DFT results

- LiLaGe (Pnma): HSE06 density 5.22 g/cm³, energy above competing phases 7 meV/atom
- CeFeRuB6 (Imm2): r²SCAN bulk modulus 253 GPa
- Fe2O3 (C2/m), double counting: following, kelvin: 600: PBEsol+DMFT at 600 K, paramagnetic paramagnet's gap by DMFT 3.9 eV, paramagnet's largest lasting local moment along one axis by DMFT 4.7 μB, largest instantaneous local moment along one axis by DMFT 4.75 μB [lab value: Fe2O3 (hematite, R-3c): band gap = 2.2 eV (direct)]
- Th3P4-type La₃Te₄: r2SCAN+rVV10 net magnetic moment 0.00 μB per atom
- Na₅Te₃ (I4/m): r2SCAN+rVV10 formation energy -1.01 eV per atom
- FeAl₆ (Cmcm): r²SCAN formation energy -0.13 eV per atom
- Th₄U₃Tc₃ (P6₃mc), spin polarization neglected: r²SCAN formation energy -0.02 eV per atom
- MnBr₂ (Pn3̄m): r2SCAN+U+rVV10 fit to orders, Monte Carlo Néel temperature by the fit to orders 86 K [lab value: MnBr2 (P-3m1): Néel temperature = 2.3 K (roughly, to an incommensurate phase)]
- Mn3Rh3S8 (R-3m): r2SCAN+rVV10 formation energy -0.81 eV per atom
- EuPdAg₄ (R3m): r²SCAN (remark: the magnetic order is undecided) net magnetic moment 0.00 μB per atom
- LiVMoCl₆ (P312): r2SCAN+U density 2.87 g/cm³
- Li₂BeSi (P6₃/mmc): PBE net magnetic moment 0.00 μB per atom
- tetragonal Na₃PS₄: G0W0 from r2SCAN, before the exciton computed band gap by G0W0, before the exciton 4.48 eV
- CsFeOS (Ima2): r²SCAN formation energy -1.44 eV per atom
- ZrF4 (P21/c): r2SCAN0 computed band gap 9.18 eV
- Cr₂NbO₅F (P1): r2SCAN+rVV10 density 5.22 g/cm³, cohesive energy 5.94 eV/atom
- CuAsCl (P-3m1): r2SCAN+rVV10 net magnetic moment 0.00 μB per atom
- Rb₃AgC₄ (R3̄m): r²SCAN formation energy 0.26 eV per atom
- Mn₂O(AsO₄) (C2/c): r2SCAN+U (remark: the magnetic order is undecided) largest atomic moment 4.20 μB, magnetisation 0.00 T, lead of parallel spins over the best other order -16.7 meV per magnetic atom
- GdCr₃Ge₂ (P6/mmm): r²SCAN density 7.12 g/cm³, energy above competing phases 180 meV/atom, cohesive energy 3.95 eV/atom, states at Fermi level 0.44 per eV per atom
- half-Heusler TaRhSn: HSE06 with spin-orbit coupling band gap by HSE06 with spin-orbit coupling 1.45 eV, inversion energy by HSE06 (negative if inverted) 1.79 eV
- La₃BeCrS₇ (P6₃): r²SCAN largest atomic moment 2.66 μB, magnetisation 0.00 T, lead of parallel spins over the best other order -60 meV per magnetic atom
- YCrSbO₆ (C2): r2SCAN+U net magnetic moment 0.22 μB per atom
- TbScSeS₂ (Cmcm): r²SCAN (remark: 4f levels left out) computed least direct gap 1.02 eV
- CaCuN (I4/mmm), spin polarization neglected: HSE06 computed least direct gap 1.67 eV, density 3.99 g/cm³
- SrRh₃Ga₂ (P6/mmm): linear response in PBEsol electron-phonon coupling λ 0.67
- Ta₂N (Pbcn), spin polarization neglected: r²SCAN formation energy -1.03 eV per atom [lab value: Ta2N (hexagonal): formation enthalpy = -64.7 kcal/mol (298 K)]
- Na₄Mn₃H₂S₆ (Cm): r²SCAN density 2.32 g/cm³, cohesive energy 3.45 eV/atom
- Rb₃Lu₂InO₆ (Cm): HSE06 net magnetic moment 0.00 μB per atom
- δ1-LiZnPO₄: r²SCAN density 3.37 g/cm³, energy above competing phases -21 meV/atom, cohesive energy 4.88 eV/atom
- LiNdO₂ (Cmcm): r²SCAN (remark: 4f moments left out) net magnetic moment 0.00 μB per atom
- AgIrTe₂ (Fd3̄m): r²SCAN net magnetic moment 0.00 μB per atom